1. Co3Cu (P4/mmm, No. 123): r2SCAN+SOC near-Fermi-level density of states (DOS, window half-width ≈ 0.2 eV) 0.659 states/eV per atom, largest on-site spin moment 1.883 μ_B, magnitude of the largest atomic orbital magnetic moment 0.074 μ_B
2. InS (R-3m, No. 166), (0001)-plane biaxial strain: -3%: HSE06+D3(BJ) calculated energy gap 2.23 eV; vs experimental value: unstrained InS (orthorhombic, Pnnm): band gap 2.07 eV (4.2 K)
3. MgO (Fm-3m), +2% uniaxial strain along [001], other dimensions held: DFT (r2SCAN) E(ε) − E(0) 3.138 meV atom⁻¹, uniaxial stress (tension positive) 5.667 GPa
4. YIrGa5 (P4/mmm): MACE-MPA-0 (machine-learned potential) (remark: without LO-TO splitting) highest optical phonon frequency at Γ 233 cm^-1
5. CaMgAu2 (P4/mmm), +3.6% shear strain between [100] and [001]: HISS (remark: without LO-TO splitting) highest optical phonon frequency at Γ 234 cm^-1
6. SnCd4Se5 (I-4, No. 82): PET-OMAD-S (machine-learned potential) G_VRH 5.05 GPa, VRH Young's modulus 14.65 GPa, C11 53.10 GPa, C12 43.95 GPa, C13 44.92 GPa, C33 58.20 GPa
7. GeTe2 (Fdd2, No. 43), (001)-plane biaxial strain: +3%: DFT (r2SCAN) cell volume per atom 39.6 Å^3/atom
8. Sc2AlGaN4 (C2/m), +2.4% biaxial strain in the (001) plane, other dimensions held: DFT (r2SCAN) mean NN distance 2.139 Å, shortest N–neighbor distance in the first coordination shell 2.093 Å, distance from N to its farthest first-shell neighbor 2.259 Å
9. cinnabar (HgS) (P3221): PBEsol on HSE06 bands + spin-orbit coupling 300 K electron mobility averaged over x, y and z 47.44 cm² V⁻¹ s⁻¹, electron mobility in the ab plane at 300 K 39.48 cm² V⁻¹ s⁻¹, c-axis electron mobility μ_n (300 K) 63.38 cm² V⁻¹ s⁻¹; vs experimental value: electron mobility 50 cm²/(V s) (cinnabar (trigonal)), electron mobility 10 cm²/(V s) (cinnabar, single crystal, in the basal plane), electron mobility 45 cm²/(V s) (α, along c)
10. YAg2Zn2 (I4/mmm, No. 139), (110)-plane biaxial strain: -2.4%: WC near-Fermi-level density of states (DOS, window half-width ≈ 0.2 eV) 0.533 states/eV per atom, E(ε) − E(0) 12.88 meV atom⁻¹, mean in-plane normal stress in the tension-positive convention -4.686 GPa
11. La8AgAuAl2 (I4/mmm, No. 139): DFT (r2SCAN) (remark: doubtful: the cells may differ in a second way, such as a distortion that only some of them made, so their differences needn't come from the stated change) largest normal-mode wavenumber at the simulation cell's Brillouin-zone center 219.8 cm^-1
12. SrSnF6 (P312, No. 149), [11-20]–[1-100] shear strain: +1.8%: DFT-PBEsol E(ε) − E(0) 0.117 meV atom⁻¹, shear stress component 0.120 GPa
13. In7P2As2Sb3 (R3m, No. 160): hybrid DFT (HSE06) calculated energy gap 0.00 eV
14. Fr5CuO2Po (P4/mmm, No. 123): hybrid DFT (HSE06) calculated energy gap 1.30 eV
15. In5AlP4As2 (P3m1, No. 156), (0001)-plane biaxial strain: +1.6%: PET-MAD-S 1.6 (machine-learned potential) (remark: without LO-TO splitting) highest optical phonon frequency at Γ 418 cm^-1
16. In4NP2As (Pm, No. 6): DFT-PBEsol (remark: without LO-TO splitting) highest optical phonon frequency at Γ 485 cm^-1
17. YAuOSe (Cmme): hybrid DFT (HSE06) heat of formation -2.04 eV atom⁻¹
18. ordered Mg0.5Hg0.5S0.5Se0.25Te0.25 (Cm, No. 8): r2SCAN+D4+SOC alloy formation enthalpy from the Cm parent compounds Hg4S2SeTe and Mg4S2SeTe 17.37 meV atom⁻¹
19. Hg2Ag3 (C2/m): DFT (LDA) (remark: without LO-TO splitting) highest optical phonon frequency at Γ 171 cm^-1
20. Cu2CdSnS2Te2 (Fmm2, No. 42), pressurized to 2 GPa: DFT-PBEsol wavenumber of the lowest-lying optical phonon at the Brillouin zone centre (negative if imaginary) 38.14 cm^-1
21. TiPdCuAu (I-4m2, No. 119): SevenNet-0 (machine-learned potential) wavenumber of the lowest-lying optical phonon at the Brillouin zone centre (negative if imaginary) 96.11 cm^-1
22. In4GaAs3Sb2 (R3m), at 1.5 GPa: r2SCAN+D3(BJ) cell volume per atom 28.8 Å^3/atom
23. Ba2CN2BrI (Cm, No. 8): DFT (r2SCAN) (remark: doubtful) harmonic average of the effective mass of holes over crystal directions 1.716 m₀
24. Ca2PdO4 (Cmmm, No. 65): DFT-PBEsol heat of formation -2.03 eV atom⁻¹
25. YLuSi2O7 (C2, No. 5): hybrid DFT (HSE06) calculated direct band gap 6.566 eV
26. B4N2PAs (P3m1, No. 156), pressurized to 12 GPa: PET-OMat-S (machine-learned potential) wavenumber of the lowest-lying optical phonon at the Brillouin zone centre (negative if imaginary) 129.4 cm^-1
27. CaAgF4 (I4/mcm, No. 140): PET-MAD-S 1.6 (machine-learned potential) heat of formation -2.77 eV atom⁻¹
28. V9Ti2Re (Cmmm, No. 65), (010)-plane biaxial strain: +3%: DFT-PBEsol cell volume per atom 13.8 Å^3/atom
29. rhombohedral Al4C3 (R-3m, No. 166): PBEsol on HSE06 bands + spin-orbit coupling 300 K electron mobility averaged over x, y and z 266.2 cm² V⁻¹ s⁻¹, electron mobility in the ab plane at 300 K 333.6 cm² V⁻¹ s⁻¹, c-axis electron mobility μ_n (300 K) 131.4 cm² V⁻¹ s⁻¹, μ_n (∥ stress, 300 K) 333.6 cm² V⁻¹ s⁻¹, mean transverse electron mobility (⊥ to the loading axis, 300 K) 232.5 cm² V⁻¹ s⁻¹, isotropically averaged hole mobility (T = 300 K) 23.79 cm² V⁻¹ s⁻¹
30. ordered CGe3.5Si1.5 (P3m1, No. 156): DFT-PBEsol Debye temperature from elastic constants 406.0 K
31. Mg3Hf4Zr2N3 (P-1): DFT-PBEsol crystal density 8.180 g/cm^3, mean NN distance 2.457 Å, lattice constant a 5.570 Å, cell length b 5.573 Å, lattice constant c 7.863 Å, avg. distance from Zr to its 3 NNs 2.257 Å
32. Ti2Cd (P6_3/mmc, No. 194): DFT (LDA) (remark: doubtful) cell volume per atom 17.2 Å^3/atom; vs experimental value: Ti2Cd (I4/mmm): volume 18.36 Å³/atom (diffraction)